Crystal	Symmetry	System	Theory	Result	experiment
ReW2O9	P-3m1	-	PET-OMAD-S (machine-learned potential)	volume 14 Å³ per atom	-
Ni3MoLi2O8	P6_3mc	-	DFT (r2SCAN)	largest spin moment on one atom 1.160 μB	-
GaVC2	P3m1	-	PET-OMat-S (machine-learned potential)	lowest optical phonon at the zone centre (negative if imaginary) 56.90 cm⁻¹	-
W3HfC2	P6_3/mmc	-	DFT (r2SCAN)	density of states within about 0.4 eV of the Fermi level 0.678 states/eV per atom	-
Cu3Mg3As4	P-43m	-	PET-OMAD-S (machine-learned potential)	energy of formation -0.1 eV per atom	-
TaGe	F-43m	-	LDA (VWN)	density of states within about 0.2 eV of the Fermi level 0.840 states/eV per atom; mean Fermi velocity 3.793 10⁵ m/s	-
ordered Cs0.5K0.5CaAs	Pmmm	-	DFT (PBEsol)	density 2.979 g/cm³; mean distance to the nearest neighbour 3.131 Å; lattice constant a 4.070 Å; lattice constant b 6.513 Å; lattice constant c 8.453 Å; mean distance from the As site to its first shell of neighbours 2.998 Å	-
Zn2CdS3	P3m1	-	TPSS	mean electron mass 0.16 electron masses	-
In2ZnGeO6	I4/m	-	DFT (PBEsol)	energy of formation -1.4 eV per atom	-
CoMnAs	P4/nmm	-	MACE-MPA-0 (machine-learned potential)	elastic constant C44 40.16 GPa; Poisson's ratio (Hill average) 0.306; longitudinal speed of sound in a polycrystal 4.967 km/s; transverse speed of sound in a polycrystal 2.625 km/s; elastic Debye temperature 365.1 K	-
P (elemental phosphorus)	Cmce	(010)-plane biaxial strain: +1%, cell clamped out of plane	DFT-LDA	calculated band gap 0.0 eV	unstrained P (orthorhombic black phosphorus (A17), Cmce): band gap = 0.35 eV
ordered Cd0.25Zn0.75S0.75Se0.25	R3m	-	DFT (PBEsol)	volume 21 Å³ per atom	-